Simulation summary

compound & symmetry & case & experiment & theory & remark & result \\
\hline
TaWO2Cl5 & Immm & - & - & hybrid DFT (HSE06) & - & theoretical E_gap 0.00 eV \\
CdCaF4 & P4/mmm & - & - & DFT (r2SCAN) & - & optical permittivity ε_opt 2.40; min. optical phonon freq. (Γ point) 122 cm-1; highest optical phonon frequency for q → 0 including the nonanalytic term 445 cm-1 \\
AgCsI2 & P4/nmm & - & - & hybrid DFT (HSE06) & - & theoretical lowest direct bandgap 3.14 eV; mass per unit volume 4.64 g cm⁻³; decomposition energy (negative if stable) 18 meV per atom \\
lithium tetrafluoroaurate (LiAuF4) & C2/c & - & - & DD-r²SCANH with spin-orbit coupling & - & theoretical E_gap 7.03 eV \\
Ni3Tl2S2 & P63mc & - & - & DFT (r2SCAN) & - & total magnetic moment per atom 0.00 μ_B/atom \\
Ba(OH)2·H2O & Cm & - & Ba(OH)2(H2O) (phase not stated): formation enthalpy -299 kcal/mol (298 K) & r²SCAN+rVV10 & - & formation energy per atom -1.63 eV per atom \\
Ta3I4Cl3 & Pa-3 & - & - & rev-vdW-DF2 & - & formation energy per atom -0.87 eV per atom \\
chalcopyrite silver aluminum disulfide & I-42d & - & - & an optimally tuned hybrid (PBE-based, with a spin-orbit correction) & - & theoretical difference between the minimum direct gap and the fundamental gap with the optimally tuned hybrid functional 0.00 eV \\
KBaVO4 & P-3m1 & - & - & hybrid DFT (HSE06) & - & theoretical E_gap 5.52 eV \\
LiCo2F5 & I41/amd & - & - & r²SCAN+U & - & theoretical E_gap 3.87 eV \\
CrMn5O8 & C2/m & - & - & r²SCAN+U & the magnetic order is undecided & largest atom-resolved magnetic moment 4.00 μB; magnetization 0.00 T; lowest energy among non-FM spin configurations, referenced to FM -31 meV per magnetic atom \\
NaTa3O8 & I-4 & - & - & hybrid DFT (HSE06) & - & theoretical lowest direct bandgap 4.50 eV \\
Ni2La2Sr2O7 & C2/m & transition: Néel & - & r²SCAN+U fit to orders, mean field & - & mean-field Néel temperature T_N from energy mapping 443 K \\
PaOF3 & Cmcm & - & - & r²SCAN+rVV10 & - & mass per unit volume 6.60 g cm⁻³; cohesive energy of the solid 6.43 eV per atom \\
ZnMn4Zr2N2 & I4mm & - & - & r²SCAN+rVV10 & - & total magnetic moment per atom 0.00 μ_B/atom \\
CuRuYP2 & P4/nmm & no spin & - & DFT (r2SCAN) & - & mass per unit volume 6.76 g cm⁻³; cohesive energy of the solid 5.15 eV per atom; density of states at the Fermi level 0.21 per eV per atom \\
CaKP & P4/nmm & - & - & DFT (PBE) & - & mass per unit volume 1.92 g cm⁻³; decomposition energy (negative if stable) -58 meV per atom; cohesive energy of the solid 2.90 eV per atom \\
KAlS2 & I-42d & - & - & r²SCANh & - & total magnetic moment per atom 0.00 μ_B/atom \\
VRb3Se4 & Pnma & - & - & r²SCAN+rVV10 & - & G 8 GPa; Young's modulus (Y) 22 GPa \\
Gd6CoCl10 & P-1 & - & - & r²SCAN+rVV10 & - & mass per unit volume 4.81 g cm⁻³; decomposition energy (negative if stable) -7 meV per atom; cohesive energy of the solid 4.75 eV per atom \\
vanadium dioxide fluoride (VO2F) & Cmcm & - & - & hybrid DFT (HSE06) & - & theoretical E_gap 2.84 eV \\
Y2Cr3O12 & P1 & - & - & r²SCAN+U & - & formation energy per atom -2.37 eV per atom \\
Sn2FeFrO6 & P2/m & - & - & r²SCAN+U & - & formation energy per atom -1.83 eV per atom \\
HgSrSiS4 & Ama2 & - & - & DFT (PBE) & - & total magnetic moment per atom 0.00 μ_B/atom \\
PtCd3Zn & Cmme & - & - & DFT (r2SCAN) & - & formation energy per atom -0.27 eV per atom \\
tricadmium diarsenide (Cd3As2) & Pn-3m & - & Cd3As2 (tetragonal, I41/acd): formation enthalpy -38.1 kJ/mol (298 K) & r²SCAN+rVV10 & - & formation energy per atom 0.02 eV per atom \\
CrF4 & P41212 & - & CrF4 (phase not stated): formation enthalpy -286.5 kcal/mol (298 K) & DFT (r2SCAN) & - & formation energy per atom -2.70 eV per atom \\
D03 Mg3Y & Fm-3m & - & - & DFT (PBE) & - & average volume per atom 24.6 Å³ per atom \\
Cl2O4 & P212121 & - & - & HSE06+D3 & - & average volume per atom 18.1 Å³ per atom \\
Sc4O & Pm-3m & - & - & DFT (PBE) & - & mass per unit volume 3.43 g cm⁻³; decomposition energy (negative if stable) 83 meV per atom; cohesive energy of the solid 5.02 eV per atom; density of states at the Fermi level 1.49 per eV per atom \\
InAuLa & P-6m2 & - & InAuLa (P-62m): volume 24.79 Å³/atom (diffraction) & DFT (r2SCAN) & - & average volume per atom 26.1 Å³ per atom \\
FeLi3F5 & I41 & - & - & r²SCAN+U & - & formation energy per atom -2.90 eV per atom \\